Simulation summary

formula  symmetry  functional  result  experiment
TaCrCo2As2 (tantalum chromium cobalt arsenide)  I-42d, #122  DFT (PBE)  volume 15.1 A^3/atom  -
Yb2Ti2O7 (ytterbium titanium oxide)  Fd-3m, #227  r2SCAN meta-GGA  volume 11.4 A^3/atom  volume 11.48 Å³/atom (293 K, diffraction)
Li2MnAgP2 (lithium manganese silver phosphide)  I-42d, #122  r2SCAN meta-GGA  enthalpy of formation -0.53 eV atom⁻¹  -
Heusler Ni2NbGa  -  r2SCAN meta-GGA  calculated band-gap energy 0.00 eV  band gap 0 eV (Heusler, a metal, no gap)